DFT results

According to DFT-PBE, Al2AsP (P3m1) (3 + 3 superlattice) has a computed band gap of 1.54 eV.

According to DFT-PBE, the copper silver gallium oxide CuAgGa2O4 (P3m1) ((2+2) SL) has a computed band gap of 0.00 eV.

At the HSEsol level, the scandium indium oxide ScInO3 (P63/mmc) shows a computed band gap of 3.84 eV.

According to PBE+D3(BJ), a 2D sheet of PtSSe (bilayer, 0° twist, Se atop Se) has a computed band gap of 0.36 eV.

At the PBEsol+D3(BJ) level, a 2D sheet of gallium selenide (bilayer, 0° twist, Se atop Se) shows a computed band gap of 1.87 eV.

According to r²SCAN0, ordered GeS0.5Se0.5 (Cm) (remark: doubtful: the step to a band edge, which was taken from another method's bands, may not hold here) has a computed band gap of 0.89 eV. Measurements on GeS0.5Se0.5 (alloy, Pnma) find a band gap of 1.38 eV (polarised absorption and photoreflectance).

At the HSE06@PBE level, NaLiAs2Se4 (Cm) (2 + 2 superlattice) shows a computed band gap of 0.81 eV.

At the PBE+D3(BJ) level, CaCdCl4 (C2/m) shows a computed band gap of 3.79 eV.

At the DFT-PBE level, the Ni-Pt-Fe compound NiPtFe2 (P4/mmm) ((2+2) SL) shows a computed band gap of 0.00 eV.

According to HSE06@PBE, ordered MoSe0.25Te1.75 (Pm) has a computed band gap of 1.09 eV.

According to HSE06@PBE, AlGaPAs (R3m) ((2+2) SL) has a computed band gap of 2.02 eV.

At the RPBE+D3 level, a 2D sheet of InGaSSe (two monolayers stacked with a 180° twist, selenium above indium) shows a computed band gap of 1.27 eV.

At the HSE06@PBE level, ordered Sn0.5Si0.5C (P-4m2) shows a computed band gap of 1.93 eV.

At the PBE0@PBE level, Zr2S3Te (C2) shows a computed band gap of 2.91 eV.

At the DFT-r2SCAN level, marcasite-type OsAs2 shows a computed band gap of 0.82 eV. As measured, it has an optical gap of 0.9 eV (at 300 K, by optical reflection, on a polycrystal).

According to GW (G₀W₀@PBEsol), ordered BaTe0.5Se0.5 (P4/mmm) ((1+1) SL) has a computed band gap of 2.64 eV.

At the SCAN level, the zirconium tin selenide ZrSnSe4 (Cmmm) shows a computed band gap of 0.00 eV.

According to DFT (LDA), a 2D sheet of platinum ditelluride (two monolayers stacked with a 180° twist, tellurium above platinum) has a computed band gap of 0.00 eV.

At the PBE0@PBE level, Sn2Ge2SeSTe2 (P4mm) ((1+1) SL) (remark: doubtful: the step to a band edge, which was taken from another method's bands, may not hold here) shows a computed band gap of 0.60 eV.

At the DFT-PBEsol level, a 2D sheet of tantalum diselenide (two monolayers stacked with a 180° twist, selenium above selenium) shows a computed band gap of 0.00 eV.

According to optB88-vdW, a 2D sheet of tungsten disulfide (two monolayers stacked with a 180° twist, sulfur above tungsten) has a computed band gap of 1.34 eV.

According to HSE06@PBE, a 2D sheet of Sb2SeTe2 has a computed band gap of 1.18 eV.

According to PBE0, 4H-zinc sulfide has a computed band gap of 3.99 eV. Experiment gives ZnS (P63mc) a band gap of 3.85 eV (4H).

According to DFT-r2SCAN, fluorite-type CoSi2 (Fm-3m) has a computed band gap of 0.00 eV.